compound, symmetry, case, method, result, experiment
intermetallic CdPd2Cu, "Fm-3m, cubic", -, GGA-PBEsol, elastic constant C44 80.08 GPa; Poisson's ratio (Hill average) 0.394, -
ordered Sn0.0625Ge0.75Si0.1875, "P3m1, trigonal", +3% biaxial strain in the (0001) plane, GFN1-xTB (tight binding), "energy relative to the unstrained cell 16.75 meV/atom; mean in-plane stress, positive in tension 3.495 GPa", -
orthorhombic LaScO3, "Pnma, orthorhombic", +1.2% uniaxial strain along [010], PET-MAD-S 1.6 (machine-learned potential), volume 13.3 Å³/atom, unstrained LaScO3 (Pnma): volume = 13.31 Å³/atom (diffraction)
Si, "P2_1/m, monoclinic", at 2 GPa, PET-OMAD-S (machine-learned potential), volume 20.1 Å³/atom, "Si (Fd-3m) at ambient pressure: volume = 20.02 Å³/atom (298 K, diffraction)"